Computed values

Formula & Space group & Case & Functional & Remark & Result & experimental value \\
\hline
ZnLi$_2$OSe & P4/mmm & - & PBE & - & elastic constant C33 146.9 GPa; elastic constant C44 53.97 GPa & - \\
MgCdCu2O4 & Pm & - & PET-OMat-S (machine-learned potential) & - & shear modulus (Hill average) 20.58 GPa; Young's modulus (Hill average) 57.84 GPa; Poisson's ratio (Hill average) 0.406; longitudinal speed of sound in a polycrystal 4.940 km/s; transverse speed of sound in a polycrystal 1.969 km/s; elastic Debye temperature 283.8 K & - \\
MoZrN$_2$ & Pmm2 & - & r2SCAN & - & density of states within about 0.2 eV of the Fermi level 0.090 states/eV per atom & - \\
NiCoGeSi & Pm & - & LDA & doubtful: it includes the strain energy of another functional's geometry & formation energy -0.5 eV/atom & - \\
SnPbO$_3$ & Amm2 & - & PBE & - & volume 14 Å³/atom & SnPbO3 (Fd-3m): volume 15.39 Å³/atom (diffraction) \\
Nb$_2$SrLi$_2$O$_7$ & I4/mmm & - & PBE & - & hole mass (harmonic mean over directions) 1.748 m_e & - \\
FeGa2Te4 & P-42m & - & PBE & - & formation energy -0.2 eV/atom & - \\
Co$_2$LuGeSi & I4mm & - & PBEsol & - & density of states within about 0.2 eV of the Fermi level 0.576 states/eV per atom & - \\
SnSeS & P-3m1 & - & PBE+D3(BJ) & - & density 5.593 g/cm³; mean distance to the nearest neighbour 2.728 Å; lattice constant a 3.724 Å; lattice constant c 22.72 Å; mean distance from the Sn site to its 6 nearest neighbours 2.734 Å & - \\
CuCa$_2$O$_2$Cl$_2$ & I4/mmm & ε$_{biax}$ = +2% in the (001) plane, all other strains zero & MS2 & - & calculated band gap 0.0 eV & unstrained CuCa2O2Cl2 (I4/mmm): optical gap 2.04 eV (charge-transfer peak in steady-state reflectivity at room temperature) \\
W$_2$CoTa & F-43m & (001) plane strained biaxially by +2% & SevenNet-0 (machine-learned potential) & not the ground state & energy relative to the unstrained cell 5.476 meV/atom; mean in-plane stress, positive in tension 2.824 GPa & - \\
CaCd2P2 & P-3m1 & - & PBE & - & calculated band gap 0.8 eV & band gap 1.58 eV (powder, photoluminescence) \\
Bi$_2$YO$_4$Cl & P4/mmm & [001] axis strained uniaxially by +2.25% & PBEsol & - & calculated smallest direct gap 1.448 eV & - \\
ZrSnO$_3$ & Pm-3m & - & r2SCAN & - & volume 14 Å³/atom & - \\
Fe2CoSi & P4/mmm & - & PBE & - & lowest optical phonon at the zone centre (negative if imaginary) 157.8 cm⁻¹ & - \\
AlGaInP$_3$ & P3m1 & - & PBE & - & electron effective mass 0.12 m_e & - \\